First-principles data

hybrid DFT (HSE06) predicts that the neutral In vacancy (V_In) in AlHf9In2 (P4/mmm, #123) (24-atom simulation cell) has a density of states within about 0.4 eV of the Fermi level of 0.705 states/eV per atom. DFT (PBEsol) gives a neutral Nb vacancy (site 3 of 5) in HfNb11 (C2/m) (36-atom cell) a density of states within about 0.4 eV of the Fermi level of 1.339 states/eV per atom. DFT (r2SCAN) gives a Li dopant on a Si site (Li_Si) in C40 Si2Ta (Li doping level: 5.56%) a density of states within about 0.4 eV of the Fermi level of 0.259 states/eV per atom. rVV10+U gives Sc2PdCu (Fm-3m) a density of states within about 0.4 eV of the Fermi level of 0.819 states/eV per atom. HSE12 gives a Pd dopant on an Ir site (Pd_Ir) in B2 AlIr (Pm-3m, #221) (sublattice concentration 1/16) a density of states within about 0.4 eV of the Fermi level of 0.198 states/eV per atom. r2SCAN+rVV10 predicts that CaFeSn3 (I4mm, #107) has a density of states within about 0.4 eV of the Fermi level of 0.553 states/eV per atom, a spin polarisation near the Fermi level of -37.29 % and a largest spin moment on one atom of 2.244 μB. optB88-vdW gives the neutral Se vacancy (V_Se) (site 3 of 7) in SSe7TaW3 (Cm, #8) (24-atom simulation cell) a density of states within about 0.4 eV of the Fermi level of 0.159 states/eV per atom. vdW-DF2 predicts that a Zr dopant on a Pt site (Zr_Pt) (next to 3 Pt and 3 Te) in mitrofanovite Pt3Te4 (R-3m, #166) (sublattice concentration 1/12) has a density of states within about 0.4 eV of the Fermi level of 0.475 states/eV per atom. DFT (PBEsol) predicts that neutral Si on the Ti site (Si_Ti) in Ni5SiTi (P4/mmm, #123) (28-atom simulation cell) has a density of states within about 0.4 eV of the Fermi level of 0.299 states/eV per atom. DFT (r2SCAN) gives a Cu dopant on a Cr site (Cu_Cr) in CrO2Sn (P63/mmc, #194) (sublattice concentration 1/8) (remark: doubtful: the run may have ended in a false, metastable or unconverged electronic or spin state) a density of states within about 0.4 eV of the Fermi level of 0.187 states/eV per atom, a spin polarisation near the Fermi level of -19.82 % and a net spin moment of the cell of 21.69 μB. DFT (r2SCAN) gives a S dopant on a Cl site (S_Cl) in BaBi4Cl2O6 (I4/mmm, #139) (sublattice concentration 1/4) a density of states within about 0.4 eV of the Fermi level of 0.333 states/eV per atom. DFT (r2SCAN) predicts that Sb5Sc6Se (C2/m, #12) has a density of states within about 0.4 eV of the Fermi level of 0.262 states/eV per atom. AM05 gives the neutral Se vacancy (V_Se) (6-fold site) in CaSe8Y6 (Fm-3m, #225) (60-atom simulation cell) (remark: doubtful) a density of states within about 0.4 eV of the Fermi level of 0.367 states/eV per atom. hybrid DFT (HSE06) gives BaCa2CuLa (P4/mmm, #123) a density of states within about 0.4 eV of the Fermi level of 0.878 states/eV per atom. hybrid DFT (HSE06) predicts that TiTa6Nb2 (P-3m1) has a density of states within about 0.4 eV of the Fermi level of 1.078 states/eV per atom. r2SCAN+SOC gives a Ga dopant on an Al site (Ga_Al) in MoSi2-type AlAu2 (sublattice concentration 1/16) a density of states within about 0.4 eV of the Fermi level of 0.237 states/eV per atom. DFT (r2SCAN) predicts that NiPt2Te6 (P-31m, #162) has a density of states within about 0.4 eV of the Fermi level of 0.417 states/eV per atom. MS-B86bl gives BaSrZnAl (R3m) a density of states within about 0.4 eV of the Fermi level of 0.920 states/eV per atom. r2SCAN+SOC gives a S dopant on a N site (S_N) (site 1 of 2) in GaN3Sc4 (P63/mmc, #194) (S doping level: 4.17%) a density of states within about 0.4 eV of the Fermi level of 0.218 states/eV per atom. HISS gives Al2CuPtRu2 (Cmmm, #65) a density of states within about 0.4 eV of the Fermi level of 0.441 states/eV per atom. DFT (LDA) gives Cr3Nb6V2Zr (Cmmm, #65) a density of states within about 0.4 eV of the Fermi level of 1.326 states/eV per atom. hybrid DFT (HSE06) gives a Pb dopant on a vanadium site (Pb_V) in AlCV2 MAX phase (P63/mmc, #194) (Pb doping level: 25%) (remark: doubtful: the cells may differ in a second way, such as a distortion that only some of them made, so their differences needn't come from the stated change) a density of states within about 0.4 eV of the Fermi level of 0.411 states/eV per atom. hybrid DFT (HSE06) gives SnGe7 (R3) a density of states within about 0.4 eV of the Fermi level of 0.170 states/eV per atom. DFT (PBEsol) gives a neutral Se-on-Sn antisite in a sheet of MnSnSe4 (36-atom cell) a density of states within about 0.4 eV of the Fermi level of 0.318 states/eV per atom, a spin polarisation near the Fermi level of -14.34 %, a net spin moment of the cell of 16.55 μB and a largest spin moment on one atom of 2.812 μB. DFT (PBEsol) gives a Ru dopant on a Rh site (Ru_Rh) (next to 1 Mn, 5 Rh and 8 Ti) in MnRh3Ti4 (P4/mmm, #123) (sublattice concentration 1/12) (remark: doubtful: the cells may differ in a second way, such as a distortion that only some of them made, so their differences needn't come from the stated change) a density of states within about 0.4 eV of the Fermi level of 0.912 states/eV per atom. MVS gives S8TaV2W (P3m1, #156) a density of states within about 0.4 eV of the Fermi level of 0.273 states/eV per atom, a spin polarisation near the Fermi level of -37.21 % and a largest spin moment on one atom of 0.949 μB. hybrid DFT (HSE06) predicts that CGe3 (Pmmn, #59) has a density of states within about 0.4 eV of the Fermi level of 0.026 states/eV per atom. r2SCAN+SOC gives Mo3Nb4Rh (Pmmm, #47) a density of states within about 0.4 eV of the Fermi level of 0.630 states/eV per atom. TM predicts that a Sb dopant on a S site (Sb_S) (site 7 of 10) in HfNbS10Zr3 (P3m1, #156) (sublattice concentration 1/30) has a density of states within about 0.4 eV of the Fermi level of 0.272 states/eV per atom. r2SCAN+rVV10 gives a Cd dopant on a Mg site (Cd_Mg) in Ga2MgNb (P4/mmm, #123) (sublattice concentration 1/8) a density of states within about 0.4 eV of the Fermi level of 0.474 states/eV per atom. DFT (r2SCAN) predicts that a Rh dopant on a Co site (Rh_Co) in CoNb3 (Pm-3n, #223) (sublattice concentration 1/8) has a density of states within about 0.4 eV of the Fermi level of 0.925 states/eV per atom. WC predicts that L12-ordered Fe3Pt has a density of states within about 0.4 eV of the Fermi level of 1.176 states/eV per atom, a spin polarisation near the Fermi level of -44.87 % and a largest spin moment on one atom of 2.724 μB. In the lab, it shows an ordered moment of 2.7 μB (for Fe).